{"compound": "In2ZnLa2Li", "space_group": "P-6m2", "method": "PET-OMat-S (machine-learned potential)", "shear modulus (VRH average) [GPa]": 15.74, "E_VRH [GPa]": 41.72, "c11 [GPa]": 78.23, "c12 [GPa]": 29.00, "c13 [GPa]": 35.83, "c33 [GPa]": 35.74}
{"compound": "PtS2 (platinum(IV) sulfide)", "system": "freestanding sheet, ε_biax = +1.2% in plane", "method": "rSCAN", "E_strain [meV per atom]": 3.499, "mean in-plane 2D stress (positive = tensile) [N/m]": 1.389}
{"compound": "HfZr2GeO8", "space_group": "I-4", "method": "DFT (PBEsol)", "cell length a [Å]": 4.992, "lattice constant c [Å]": 10.41, "ρ_calc [g/cm³]": 7.188, "mean NN distance [Å]": 1.943, "shortest center-to-vertex distance in the Zr coordination polyhedron [Å]": 2.039, "d_max from Zr to its first coordination shell [Å]": 2.225}
{"compound": "AlGaN2", "space_group": "P3m1", "method": "DFT-LDA", "hole effective mass (harmonic mean over directions) [m₀]": 0.626}
{"compound": "FeO (ferrous oxide)", "space_group": "Fm-3m", "system": "-0.5% (001) biaxial strain", "method": "DFT (PBE)", "mean density of states in a window of roughly ±0.2 eV centred on EF [states/eV per atom]": 0.634, "mean Fermi velocity ⟨vF⟩ [10⁵ m/s]": 3.202, "spin polarization near the Fermi level [%]": -94.29, "largest atomic spin magnetic moment [μ_B]": 3.577, "measured": "FeO (Fm-3m): ordered moment 4.03 μB (for Fe, for the composition Fe₀.₉₉O, at 8 K, by neutron diffraction, on a powder)"}
{"compound": "MoW3S8", "space_group": "Imm2", "system": "-1% axial strain in the [100] direction", "method": "PBE+D3(BJ)", "average volume per atom [Å^3/atom]": 17}
{"compound": "W2Ta3C5", "space_group": "C2/m", "system": "-4.5% equibiaxial strain in (001), other strain components zero", "method": "PET-OMat-S (machine-learned potential)", "E_strain [meV per atom]": 121.0, "average in-plane stress (tensile positive) [GPa]": -44.88}
{"compound": "rutile SnO2", "space_group": "P42/mnm", "system": "-0.8% biaxial strain in the (001) plane", "method": "PBE+D3(BJ)", "average volume per atom [Å^3/atom]": 12, "measured": "unstrained SnO2 (P42/mnm): volume 11.91 Å³/atom (diffraction)"}
{"compound": "SnTiS4", "space_group": "P3m1", "system": "at 1 GPa", "method": "GLLB-SC", "computed electronic band gap [eV]": 0.9}
{"compound": "wurtzite GaN", "space_group": "P63mc", "system": "-0.5% biaxial strain in the (0001) plane", "method": "GFN1-xTB (tight binding)", "E_strain [meV per atom]": 0.425, "average in-plane stress (tensile positive) [GPa]": -1.067}
{"compound": "CoIrRuNb", "space_group": "Pmmm", "method": "DFT (PBEsol)", "ΔHf [eV per atom]": -0.3}
{"compound": "Ni4ZrSrP4", "space_group": "C2/m", "system": "at 6 GPa", "method": "revPBE", "computed electronic band gap [eV]": 0.0}
{"compound": "Ti3SrBa2O9", "space_group": "P4mm", "system": "-2.4% (001) biaxial strain", "method": "PET-OMat-S (machine-learned potential)", "E_strain [meV per atom]": 9.165, "average in-plane stress (tensile positive) [GPa]": -3.671}
{"compound": "TaSi2 (tantalum disilicide)", "space_group": "P6/mmm", "method": "PW91", "computed electronic band gap [eV]": 0.0, "measured": "TaSi2 (P6222): band gap 0 eV (a metal, no gap)"}
{"compound": "MgF2 (magnesium fluoride)", "space_group": "P4_2/mnm", "system": "in the MnF2 lattice", "method": "r2SCANh", "computed electronic band gap [eV]": 7.9}
{"compound": "NiCoSi2", "space_group": "Pmm2", "system": "-0.5% axial strain in the [001] direction", "method": "DFT (PBEsol)", "mean density of states in a window of roughly ±0.2 eV centred on EF [states/eV per atom]": 0.400, "mean Fermi velocity ⟨vF⟩ [10⁵ m/s]": 3.720, "spin polarization near the Fermi level [%]": -22.25, "largest atomic spin magnetic moment [μ_B]": 0.280, "E_strain [meV per atom]": 0.317, "axial stress under uniaxial loading (tensile positive) [GPa]": -1.756}
{"compound": "Hf2S3Se", "space_group": "P3m1", "method": "PBE+D3(BJ)", "remark": "doubtful", "lattice constant c [Å]": 11.85}
{"compound": "CsCl-type thallium(I) bromide", "space_group": "Pm-3m", "method": "PET-MAD-S 1.6 (machine-learned potential)", "bulk elastic modulus [GPa]": 20, "measured": "bulk modulus 22.3 GPa (single crystal, 298 K, from single-crystal elastic constants)"}
{"compound": "GeSc2Se2Te2", "space_group": "I-4m2", "method": "AM05", "remark": "doubtful: it includes the strain energy of another functional's geometry", "ΔHf [eV per atom]": -1.0}
{"compound": "Mn4Li12SO11", "space_group": "Amm2", "system": "+1% (010) biaxial strain", "method": "PET-OMat-S (machine-learned potential)", "remark": "not the ground state", "E_strain [meV per atom]": 1.199, "average in-plane stress (tensile positive) [GPa]": 1.660}
{"compound": "PTaF8", "space_group": "Cmmm", "system": "at 1.5 GPa", "method": "r2SCAN+rVV10", "computed minimum direct band gap [eV]": 2.668}
{"compound": "MnLaSi2", "space_group": "Cmcm", "system": "+2.4% (100) biaxial strain", "method": "LAK", "magnetic moment [μ_B/atom]": 0.8, "measured": "unstrained MnLaSi2 (Cmcm): saturation moment per atom 0.45 μB (powder, 4.2 K, magnetisation extrapolated to infinite field)"}
{"compound": "Fe2Sb3O7", "space_group": "Cmc2_1", "method": "r2SCAN meta-GGA", "largest atomic spin magnetic moment [μ_B]": 3.770}
{"compound": "PbCa2BaS", "space_group": "P4/mmm", "method": "WC", "lowest ω_opt(Γ) (< 0 if imaginary) [cm⁻¹]": -53.03}